DFT results

formula  space group  case  measured  method  remark  result
ZnBeTe$_2$  I$\bar{4}$2d  -  -  G0W0@r²SCAN, before the exciton  -  computed G0W0 band gap without excitonic effects 3.19 eV
LiErSe$_2$  R$\bar{3}$m  -  -  hybrid DFT (HSE06)  4f levels left out  computed minimum direct energy gap 3.73 eV; bandgap calculated with spin–orbit coupling (SOC) 2.30 eV
RhCuAl$_2$  Fm$\bar{3}$m  (111) facet  -  DFT (r2SCAN)  -  vacuum work function 4.35 eV
CsIBr2  P63/mmc  -  -  the Bethe-Salpeter equation (on r²SCAN's bands)  -  BSE-calculated electron–hole binding energy of the lowest-lying spin-singlet exciton 1.250 eV; energy of the lowest singlet exciton relative to the lowest triplet 463.1 meV; lowest bright exciton oscillator strength for optimally polarised light 35.6 per nm³; total oscillator strength density of the lowest-lying bright exciton 11.88 per nm³; E(first non-dark singlet) − E(S$_1$) 717 meV; energy offset ΔE of the lowest optically bright exciton from the lowest singlet state 780 meV
Mo$_4$Ga$_3$Al$_{17}$  C2  -  -  DFT (PBEsol)  -  ρ 4.80 g/cm³; decomposition energy (negative if stable) -1 meV atom⁻¹; DOS at E$_F$ 0.17 per eV per atom
Sr$_3$ThTl$_2$Pb$_6$  P$\bar{3}$m1  -  -  r²SCAN+rVV10  -  total magnetic moment per atom 0.00 Bohr magnetons per atom
Cu$_3$GaS$_4$  P$\bar{4}$3m  -  -  r²SCAN, for the best-conducting or the mean polarisation  -  lowest plasmon excitation energy (polarization-averaged or polarized along the best-conducting direction) 1.94 eV
Sc4O4Se3  Amm2  -  -  DFT (r2SCAN)  -  ρ 4.75 g/cm³; decomposition energy (negative if stable) 49 meV atom⁻¹; energy of cohesion 6.07 eV/atom
LiGe  Cmcm  -  -  DFT (r2SCAN)  -  ΔH$_f$ -0.26 eV/atom
Pd$_3$SnO$_8$  P2/m  -  -  DFT (r2SCAN)  -  ρ 6.70 g/cm³; decomposition energy (negative if stable) 32 meV atom⁻¹; energy of cohesion 3.96 eV/atom
SiPF$_7$  P1  (1$\bar{1}$0) facet  -  r²SCAN+rVV10  -  specific surface energy 0.09 J m-2
BaBS$_3$  P1  -  -  r²SCAN+rVV10  -  modulus of elasticity in shear 13 GPa; E-modulus 34 GPa
Y$_3$ZrO$_6$  R$\bar{3}$  (21$\bar{3}$1) facet  -  r²SCAN+rVV10  may be polar  specific surface energy 1.29 J m-2
ScPt$_3$B  Cmm2  -  -  linear response in LDA  -  largest Stoner product 0.26
Ca$_3$GeCl$_3$  Pm$\bar{3}$m  -  -  r²SCAN+rVV10  -  ΔH$_f$ -1.95 eV/atom
BiInO$_3$  R3c  (01$\bar{1}$2) facet  -  r²SCAN+rVV10  -  specific surface energy 0.92 J m-2
Cu$_3$WSbTe$_3$  R3m  -  -  DFT (r2SCAN)  -  ρ 7.15 g/cm³; decomposition energy (negative if stable) 52 meV atom⁻¹; energy of cohesion 3.66 eV/atom
BeAl$_2$SiN$_4$  I$\bar{4}$2m  -  -  DFT (r2SCAN)  -  total magnetic moment per atom 0.00 Bohr magnetons per atom
Li$_4$HgP$_2$  Cc  start: r²SCAN, carriers: electrons  -  G0W0@r²SCAN, with spin-orbit coupling where it matters, at 300 K  -  n-type DOS effective mass m$_d$* at the G₀W₀ level 0.58 m0
V4CAs3  P63/mmc  (10-10) surface  -  DFT (r2SCAN)  -  vacuum work function 4.68 eV
LaAgSe$_2$  P2$_1$/c  (102) facet  -  DFT (r2SCAN)  -  specific surface energy 0.46 J m-2
C$_{19}$H$_{52}$Br  Pmm2  -  -  r²SCAN+rVV10, from the Fermi surface  -  ⟨ħω_p⟩ 1.98 eV
KSbS$_2$  C2/c  -  band gap 1.67 eV (polycrystal, 300 K, database entry flagged as not calculated)  hybrid DFT (HSE06)  -  computed minimum direct energy gap 2.25 eV
BiMnGaO5  Pbam  -  -  r²SCAN+U  -  ρ 7.45 g/cm³; decomposition energy (negative if stable) -6 meV atom⁻¹